Calculated properties

With r²SCAN, we obtain for Ba2YIrO6 (Fm-3m, cubic) a total magnetic moment per atom of 0.2 μ_B/atom.
With r²SCAN, we obtain for KSbO3 (R-3) a nearest-neighbour bond length d(Sb–O) of 2.00 Å and a nearest-neighbour bond length d(K–O) of 2.59 Å.
With r²SCAN + spin-orbit coupling, we obtain for Ge7Si25 (P1, triclinic) (remark: The undoped crystal's own electrons and holes change the coefficient by 10 μV/K or more up to 10¹⁸ per cm³ at 600 K and up to 10¹⁹ at 900 K, and the second set's often at heavier doping and lower temperature too. Those values hang on the gap, and on giving electrons and holes the same relaxation time. r2SCAN usually makes a gap too narrow. HSE06 gives these bands a gap of 1.03 eV) an intrinsic thermopower along the most conductive direction at 600 K of 111 μV/K, an intrinsic thermopower along the most conductive direction at 900 K of 58 μV/K, an intrinsic S at T = 600 K along the principal axis with the second-largest σ of -62 μV/K, an intrinsic S at T = 900 K along the principal axis with the second-largest σ of -2 μV/K, an undoped Seebeck coefficient along the third-best conducting direction at 600 K of -139 μV/K and an undoped Seebeck coefficient along the third-best conducting direction at 900 K of -62 μV/K.
With r²SCAN+rVV10, we obtain for SrBi3 (Pm-3m, cubic) an average self-force constant of Sr of 52 N/m and an average self-force constant of Bi of 39 N/m.
With r²SCAN, we obtain for ZnGaAlF6 (P312, trigonal) an average phonon frequency of the Zn atoms of 187 1/cm, an average phonon frequency of the Ga atoms of 65 1/cm, an average phonon frequency of the Al atoms of 449 1/cm and an average phonon frequency of the F atoms of 304 1/cm.
With r²SCAN, we obtain for cadmium chromium sulfide thiospinel (remark: without LO-TO splitting) an ω_max(Γ) of 387 1/cm. In the lab, CdCr2S4 (Fd-3m) shows a highest zone-centre phonon of 396 cm⁻¹ (cubic spinel, single crystal, Raman scattering).
Calculations on holes in ScRhSi2 (Pnma) with HSE06 + spin-orbit coupling yield a largest ratio of power factor to scattering time at 300 K of 0.040 ×10¹⁰ W/(m K² s), a largest ratio of power factor to scattering time at 600 K of 0.56 ×10¹⁰ W/(m K² s) and a largest ratio of power factor to scattering time at 900 K of 1.6 ×10¹⁰ W/(m K² s).
With r²SCAN + spin-orbit coupling, we obtain for Tl2PtCl6 (thallium hexachloroplatinate) (Fm-3m, cubic) an intrinsic conductivity per unit relaxation time (σ/τ) at T = 900 K of 0.00086 ×10¹⁸ per Ω m s.
With r²SCAN+rVV10, we obtain for VO(PO4) (P4/n) an average phonon frequency of the V atoms of 381 1/cm, an average phonon frequency of the P atoms of 633 1/cm and an average phonon frequency of the O atoms of 511 1/cm.
Calculations on holes in CaMo2O7 (P21, monoclinic) with HSE06 + spin-orbit coupling (remark: The holes are so heavy that they may hop rather than move in bands, which the calculation assumes) yield a S (600 K, doping 1e+18 cm⁻³) of 865 μV/K, a S (600 K, doping 1e+19 cm⁻³) of 667 μV/K, a S (600 K, doping 1e+20 cm⁻³) of 468 μV/K and a S (600 K, doping 1e+21 cm⁻³) of 270 μV/K.
With r²SCAN + spin-orbit coupling, we obtain for BiSbTe (Pnma, orthorhombic) (remark: The undoped crystal's own electrons and holes change the coefficient by 10 μV/K or more up to 10²⁰ per cm³ at 300 K, up to 10²⁰ at 600 K and up to 10²¹ at 900 K, and the second set's often at heavier doping and lower temperature too. Those values, of which some even have their sign reversed, hang on the overlap, and on giving electrons and holes the same relaxation time. r2SCAN can close a real gap. HSE06 gives these bands no gap) an intrinsic conductivity per unit relaxation time (σ/τ) at T = 300 K of 13 ×10¹⁸ per Ω m s, an intrinsic conductivity per unit relaxation time (σ/τ) at T = 600 K of 18 ×10¹⁸ per Ω m s and an intrinsic conductivity per unit relaxation time (σ/τ) at T = 900 K of 25 ×10¹⁸ per Ω m s.
Calculations on Ca5Ga2As6 (Pbam, orthorhombic) with HSE06 + spin-orbit coupling yield an intrinsic a-axis conductivity per unit relaxation time (σa/τ) at T = 600 K of 0.0016 ×10¹⁸ per Ω m s, an intrinsic a-axis conductivity per unit relaxation time (σa/τ) at T = 900 K of 0.021 ×10¹⁸ per Ω m s, an intrinsic electrical conductivity in the b direction divided by the relaxation time at 600 K of 0.010 ×10¹⁸ per Ω m s, an intrinsic electrical conductivity in the b direction divided by the relaxation time at 900 K of 0.15 ×10¹⁸ per Ω m s, a conductivity-to-relaxation-time ratio (undoped, c direction, 600 K) of 0.025 ×10¹⁸ per Ω m s and a conductivity-to-relaxation-time ratio (undoped, c direction, 900 K) of 0.39 ×10¹⁸ per Ω m s.
With r²SCAN, we obtain for Cd4Al6O12Te (I-43m, cubic) (remark: without LO-TO splitting) an ω_max(Γ) of 874 1/cm.
Calculations on KMgBi (P4/nmm) (at 300 K) with r²SCAN+rVV10 yield a lattice thermal conductivity κL of 3.2 W m⁻¹ K⁻¹, a lattice thermal conductivity without isotope scattering of 3.2 W m⁻¹ K⁻¹, a lattice thermal conductivity at a grain size of 100 nm of 2.1 W m⁻¹ K⁻¹, a thermal diffusivity α (lattice only) of 2.7 mm²/s, a ρc_v of 1.21 MJ/(m³ K) and an anharmonic phonon line width in % of frequency (heat-capacity-weighted average) of 1.5. Experiment gives KMgBi (P4/nmm) a thermal conductivity of 0.929 W/(m K) (single crystal, along c, 300 K, steady-state heater and sink).
With r²SCAN, we obtain for Ag2AuGaF6 (C2/m, monoclinic) a highest polar LO phonon frequency of 566 1/cm.
With r²SCAN, we obtain for Ag2ZnSnS4 (silver zinc tin sulfide) (I-42m, tetragonal) a % change in a per 1% change in cell volume of 0.39 and a percent c-axis strain at 1% volumetric strain of 0.23.